CsSbP2O8 (P-3): theory against experiment

Lattice constant a: experiment: 4.825 Å (293 K, diffraction) | calculated: r2SCAN 4.846 Å; PBEsol 4.853 Å
Volume: experiment: 15.50 Å³/atom (293 K, diffraction) | calculated: HSE06 16.1 Å³/atom; optB88-vdW 15.76 Å³/atom; PBEsol 15.65 Å³/atom; MACE-MPA-0 (machine-learned potential) 16.28 Å³/atom; PBE 16.53 Å³/atom; r2SCAN 15.74 Å³/atom; r2SCAN+rVV10 15.26 Å³/atom
Lattice constant c: experiment: 9.226 Å (293 K, diffraction) | calculated: PBEsol 9.208 Å; r2SCAN 9.242 Å